1. AgLiSe [F4̄3m]: PET-OMat-S (machine-learned potential) V/N 21 A^3/atom
2. TiVSi₄ [F222]: DFT-PBE V/N 13 A^3/atom
3. Hf₄C₃N [Pm3̄m]: DFT (r2SCAN) V/N 12 A^3/atom
4. chalcopyrite CdSnP2 [I-42d]: DFT (LDA) V/N 25 A^3/atom
5. NaLiAl₂O₄ [C222₁]: DFT (r2SCAN) V/N 12 A^3/atom
6. HfSSe [P2/m]: rev-vdW-DF2 V/N 23 A^3/atom
7. HfZrGe₂O₈ [I4̄m2]: MACE-MPA-0 (machine-learned potential) V/N 12 A^3/atom
8. ZrTiV₂Si₈ [C222]: DFT-PBEsol V/N 14 A^3/atom
9. TaNbO5 [Pmc21]: DFT (r2SCAN) V/N 12 A^3/atom
10. Sc3Hf3FeTe2 [Amm2]: DFT-PBE V/N 21 A^3/atom
11. TiVGeSi₃ [C2]: PET-MAD-S 1.6 (machine-learned potential) V/N 14 A^3/atom
12. chalcopyrite silver gallium diselenide [I4̄2d]: DFT (r2SCAN) V/N 25 A^3/atom; vs experimental value: volume 24.42 Å³/atom (diffraction)
13. InGaSe₂ [P6₃mc]: PBE+D3(BJ) V/N 27 A^3/atom
14. YScAl₃N₅ [Cm]: SevenNet-0 (machine-learned potential) V/N 11 A^3/atom
15. In₅AlAs₆ [Pmm2]: PET-OMat-S (machine-learned potential) V/N 29 A^3/atom
16. MgZn₃O₄ [Pm3̄m]: DFT-PBEsol V/N 10 A^3/atom
17. zinc-blende ZnTe: PBE+U V/N 30 A^3/atom; vs experimental value: volume 28.08 Å³/atom (diffraction)
18. NaLiTaNbO₆ [R3]: DFT-PBEsol V/N 12 A^3/atom
19. β-MoO3 [P21/c]: PBE+rVV10L+U V/N 13 A^3/atom; vs experimental value: MoO3 (Pnma): volume 12.69 Å³/atom (diffraction)
20. Al2NAs [P3m1]: DFT-PBE V/N 16 A^3/atom
21. FePd (iron palladium) [P6₃/mmc]: DFT-PBEsol V/N 13 A^3/atom
22. InAlNSb [P3m1]: PET-OMAD-S (machine-learned potential) V/N 21 A^3/atom
23. In₃Se₂S [Cm]: rev-vdW-DF2 V/N 29 A^3/atom
24. Ca₆N₂SbAs [Fm3̄m]: DFT (r2SCAN) V/N 22 A^3/atom
25. Sr4Sn2BiSbP4 [I4mm]: PET-OMat-S (machine-learned potential) V/N 30 A^3/atom
26. fcc gold: PW91 V/N 18 A^3/atom; vs experimental value: volume 16.88 Å³/atom (293 K, diffraction)
27. AlAg₃ [Pm3̄m]: DFT-PBEsol V/N 16 A^3/atom
28. MgZnO₂ [P3m1]: DFT-PBEsol V/N 12 A^3/atom
29. HfTa2Ge2Si4 [C222]: PET-OMat-S (machine-learned potential) V/N 16 A^3/atom
30. LiFeP [P4/nmm]: PET-OMat-S (machine-learned potential) V/N 13 A^3/atom
31. PdS (palladium(II) sulfide) [P4₂/mmc]: r2SCAN+rVV10 V/N 19 A^3/atom; vs experimental value: PdS (P42/m): volume 17.07 Å³/atom (diffraction)
32. Cd₃HgTe₄ [P4̄3m]: Stillinger-Weber (force field) V/N 34 A^3/atom